Computed values

AlIn$_4$P$_4$Sb [#44], +0.75% uniaxial strain along [010] | GFN1-xTB (tight binding) | strain energy 0.272 meV per atom | tension-positive uniaxial stress 0.438 GPa
ZnPb$_6$Te$_7$ [#139] | vdW-DF | calculated direct band gap 0.879 eV
Ti3V3C2N4 [P3m1] | LDA (VWN) | N(E) within ~0.4 eV of E$_F$ 0.485 states/eV per atom
MgO [#216] | PBEsol | atomic volume 11.9 Å3/atom [measured: MgO (Fm-3m): volume 9.34 Å³/atom (diffraction)]
Ru$_3$Zr$_2$Hf [#123] | HSE06 (remark: without LO-TO splitting) | ω$_{max}$(Γ) 282 1/cm
AlGa$_4$BAs$_6$ [#156] | GFN1-xTB (tight binding) (remark: without LO-TO splitting) | ω$_{max}$(Γ) 587 1/cm
AuRb$_3$Br$_2$ [#71] | r2SCAN | heat of formation -1.47 eV atom⁻¹
PbIrScMg [#216] | HSE06 | calculated direct band gap 0.669 eV
half-Heusler ZnLiAs [#216], -1% uniaxial strain along [110] | PBEsol | atomic volume 16.8 Å3/atom
Al5PAs3Sb [Imm2] | PET-MAD-S 1.6+D3(BJ) (machine-learned potential) | G$_{VRH}$ 38.10 GPa | E$_{VRH}$ 96.28 GPa | Voigt-Reuss-Hill Poisson ratio ν$_{VRH}$ 0.264 | empirical Vickers hardness estimate 5.753 GPa | polycrystalline longitudinal elastic wave velocity v$_l$ 5.699 km s⁻¹ | transverse elastic wave velocity in the polycrystal 3.229 km s⁻¹
L10 FeNi [#123] | HISS (remark: doubtful: the cell isn't fully relaxed) | lowest optical phonon frequency at Γ (imaginary shown as negative) 227.0 1/cm
InCu$_2$Pd [#123] | LDA | heat of formation -0.21 eV atom⁻¹
Al$_2$Mg$_3$Se$_6$ [#146] | optB86b-vdW | calculated band gap E$_g$ 2.13 eV
GaZnMn$_2$Ge$_2$ [#63] | PBEsol | heat of formation -0.12 eV atom⁻¹
GaAuScLi [#216] | PET-MAD-S 1.6 (machine-learned potential) | polycrystalline longitudinal elastic wave velocity v$_l$ 4.185 km s⁻¹ | transverse elastic wave velocity in the polycrystal 2.102 km s⁻¹ | Θ$_D$ (elastic) 275.6 K
Pt$_2$S$_2$SeTe [#6] | optB88-vdW | atomic volume 21.6 Å3/atom
Mg$_4$SrBa [#216] | PBEsol | heat of formation -0.11 eV atom⁻¹
Pt2CuAl [P4/mmm] | r2SCAN | N(E) within ~0.4 eV of E$_F$ 0.203 states/eV per atom
Mg5Se2Te3 [I-4m2], -0.8% uniaxial strain along [001] | r²SCAN+SOC | calculated band gap E$_g$ 2.62 eV
ScSb$_2$Se$_2$S$_2$Br [#12], -1% uniaxial strain along [010] | rVV10 (remark: without LO-TO splitting) | ω$_{max}$(Γ) 277 1/cm
ZnPdHf$_4$ [#65] | AM05 | N(E) within ~0.2 eV of E$_F$ 0.475 states/eV per atom
MoW$_3$SO$_7$ [#6] | HSE06+D3(BJ) | bulk modulus B 119 GPa
Bi$_4$CdZnSr$_4$ [#8] | r2SCAN (remark: without LO-TO splitting) | ω$_{max}$(Γ) 148 1/cm
Pb$_3$GaIn$_2$Zn$_2$Sr$_2$ [#5] | PBEsol | N(E) within ~0.2 eV of E$_F$ 0.344 states/eV per atom | G$_{VRH}$ 12.36 GPa | E$_{VRH}$ 33.77 GPa | Voigt-Reuss-Hill Poisson ratio ν$_{VRH}$ 0.366 | polycrystalline longitudinal elastic wave velocity v$_l$ 2.773 km s⁻¹ | transverse elastic wave velocity in the polycrystal 1.275 km s⁻¹